Computed values

CaSnO3 [I4/mcm] was studied in r2SCAN with spin–orbit coupling, where its r2SCAN band gap with spin-orbit coupling equals 3.11 eV. In experiments on CaSnO3 (Pnma), the optical gap is 4.44 eV (at an unstated temperature). TiNb14Sn [P4/mmm] was studied in r2SCAN meta-GGA, where its computed E_gap with SO coupling equals 0.00 eV. YbNi3 [R-3m] was studied in r2SCAN meta-GGA, where its Yb 5d orbital occupancy per atom equals 2.3, its barycentre of the filled part of the Yb 5d band referenced to the Fermi energy equals -2.93 eV, its Yb 4f orbital occupancy per atom equals 13.6, its barycentre of the filled part of the Yb 4f band referenced to the Fermi energy equals -0.63 eV, its Ni 3d orbital occupancy per atom equals 8.8 and its barycentre of the filled part of the Ni 3d band referenced to the Fermi energy equals -1.94 eV. CuInSn [C2/m] was studied in r2SCAN meta-GGA, where its mean Bader effective charge Q_B of Cu equals -0.32 e, its mean Bader effective charge Q_B of In equals 0.23 e and its mean Bader effective charge Q_B of Sn equals 0.10 e. Within r2SCAN meta-GGA, PrPt [Cmcm] is found to have an interband contribution to ε_2 at 0.5 eV of 33, an interband contribution to ε_2 at 0.75 eV of 24, an interband contribution to ε_2 at 1 eV of 13, an interband contribution to ε_2 at 1.25 eV of 10, an interband contribution to ε_2 at 1.5 eV of 9.8 and an interband contribution to ε_2 at 2 eV of 14. PuH2I3 [P-1] was studied in r2SCAN+rVV10, where its average Bader volume of Pu equals 23.0 Å^3, its average Bader volume of H equals 10.4 Å^3 and its average Bader volume of I equals 52.9 Å^3. Within r2SCAN meta-GGA, Y2CoPd [P4/mmm] is found to have a ⟨ε_2^inter⟩ (800–2500 nm) of 14. C16H12FIO3S [P-1] was studied in r2SCAN+rVV10, where its formation energy equals -0.19 eV per atom. Ba2RhCuSb2 [P-6m2] was studied in r2SCAN+rVV10, where its absorption cross section per unit volume of a small sphere in water from 400 to 700 nm equals 22 μm²/μm³ and its absorption cross section per unit volume of a small sphere in water from 700 to 1350 nm equals 8.3 μm²/μm³. Nd3Cu3Sb4 [I-43d] was studied in r2SCAN meta-GGA, where its average Bader volume of Nd equals 20.1 Å^3, its average Bader volume of Cu equals 16.1 Å^3 and its average Bader volume of Sb equals 30.8 Å^3. Ca4Ni2CuC5 [C2/m] was studied in r2SCAN meta-GGA (remark: metallic, and in good metals electrons carry most of the heat), where its Pugh ratio (K/G) equals 2.39, its longitudinal sound velocity v_L equals 6.03 km/s, its v_t equals 3.13 km/s, its Debye sound velocity v_D equals 3.50 km/s, its T_D equals 415 K and its κ_L,min equals 1.1 W/(m·K). K3AgAu2Cl9 [P-3m1] was studied in r2SCAN+rVV10, where its visible transmittance T_vis at a film thickness of 10 nm equals 90 %, its hyperbolic bandwidth equals 0.00 eV and its ⟨ε_2^inter⟩ (800–2500 nm) equals 13.